Simulation summary

## monoclinic BiSbTe3 (C2/m), 2D sheet, 2-layer slab
PBE0@PBE results
computed E_gap: 1.18 eV

## orthorhombic Cs2Se3 (Cmc21)
DFT-PBEsol results
computed E_gap: 0.68 eV

## B1 zirconium mononitride(001) surface, d_slab = 13.7 Å
DFT-PBEsol results
computed E_gap: 0.00 eV
experimental value: bulk ZrN (Fm-3m): band gap 0 eV (a metal, no gap)

## tetragonal bismuth oxyselenide (Bi2O2Se) (I4/mmm), (101) surface, d_slab = 11.1 Å
DFT-PBEsol results
computed E_gap: 1.32 eV

## GaAlN2 (Cm), (010) surface, 4.7 Å film
HSE06@PBE results
computed E_gap: 2.89 eV

## β-tin Si (I41/amd)
vdW-DF-cx results
computed E_gap: 0.00 eV
experimental value: Si (diamond, Fd-3m): band gap 1.14 eV (298 K)

## Sc6Se3Te2S4, 2D sheet
HSE03 results
computed E_gap: 1.84 eV

## cubic calcium chloride (CaCl2) (Fm-3m), (110) surface, d_slab = 11.7 Å
HSEsol results
computed E_gap: 5.74 eV
experimental value: bulk CaCl2 (Pnnm): band gap 10.5 eV (single crystal, XPS and quantum yield)

## orthorhombic In2Al3P4As (Imm2)
HSE06@PBE results
computed E_gap: 2.15 eV

## PbSb2O6-type calcium metaantimonate(11-20) surface, d_slab = 10.5 Å
HSE06@PBE results
computed E_gap: 3.57 eV
experimental value: bulk CaSb2O6 (layered structure, P-31m): band gap 3.6 eV

## orthorhombic Na3PN2O6 (Imm2)
DFT-HSE06 results
computed E_gap: 4.13 eV

## rock-salt barium sulphide(110) surface, d_slab = 15.7 Å
DFT-PBEsol results
computed E_gap: 1.60 eV
experimental value: bulk BaS (Fm-3m): band gap 3.78 eV

## tetragonal SnPb2GeSe4 (P4/mmm)
HSE03 results
computed E_gap: 0.00 eV

## tetragonal CuPN2(110) surface (I-42d), d_slab = 7.7 Å
PBE+D4 results
computed E_gap: 1.40 eV

## tetragonal chromium disilicide (CrSi2) (I4/mmm), (110) surface, d_slab = 13.1 Å
DFT-PBEsol results
remark: doubtful
computed E_gap: 0.00 eV
experimental value: bulk CrSi2 (P6222): band gap 0.3 eV (approximate)

## monoclinic ordered InP0.25As0.75 (Cm)
HSE06+D3(BJ) results
computed E_gap: 0.63 eV

## rhombohedral MgZnSSe(11-20) surface (R3m), d_slab = 10.0 Å
PBE+D3(BJ) results
computed E_gap: 2.59 eV

## wurtzite gallium(III) phosphide(10-10) surface (P63mc), d_slab = 6.7 Å
PBE0@PBE results
computed E_gap: 2.97 eV
experimental value: GaP (P63mc): band gap 2.19 eV (nanostructure, film, 10 K, photoluminescence excitation)

## Hf2TeSe3 (P-3m1), sheet, 1 layer
PBE+D3(BJ) results
computed E_gap: 0.00 eV

## orthorhombic strontium stannate (SrSnO3) (Imma)
PBE0 results
computed E_gap: 3.85 eV
experimental value: SrSnO3 (Pnma): band gap 3.93 eV

## Al4B4N4As3P (P-6m2)
PBE+D4 results
computed E_gap: 0.00 eV

## CuAu-ordered GaAlAs2 (P-4m2)
HSE06@PBE results
computed E_gap: 1.77 eV

## monoclinic ordered Bi2Se0.5S2.5 (Pm), 2D sheet, layer number N = 1
HSE06@PBE results
computed E_gap: 1.64 eV

## FeYAsS (P4/nmm), (100) surface, 6.7 Å film
DFT-PBE results
computed E_gap: 0.00 eV

## rhombohedral GeBi2Te4 (R3m), 2D sheet, layer number N = 1
vdW-DF-C09 results
computed E_gap: 0.43 eV
experimental value: bulk GeBi2Te4 (trigonal, R-3m): band gap 0.19 eV

## monoclinic ZrSn3Se7S (Cm)
DFT (LDA) results
remark: doubtful: the gap is so narrow that the bands may be crossed or inverted
computed E_gap: 0.09 eV

## indium(III) phosphide (InP), (110) slab, approximately 12 Å thick, with Sb on the outermost P sites
HSE06@PBE results
computed E_gap: 0.91 eV

## tetragonal PtPd2 (I4/mmm)
DFT-r2SCAN results
computed E_gap: 0.00 eV

## gallium(III) nitride (GaN), (10-10) surface, d_slab = 5.5 Å
PBE0@PBE results
computed E_gap: 3.82 eV
experimental value: bulk GaN (wurtzite, P63mc): band gap 3.4 eV (at Γ)

## beta-ditantalum nitride
DFT-PBEsol results
computed E_gap: 0.00 eV
experimental value: Ta2N (hexagonal, P63/mmc): band gap 0 eV (metallic, no gap)

## rhombohedral InGaSSe (R3m), 2D sheet, layer number N = 1
HSE06@PBE results
computed E_gap: 2.17 eV

## SnSi2Ge3 (Pmn21)
DFT-PBEsol results
computed E_gap: 0.00 eV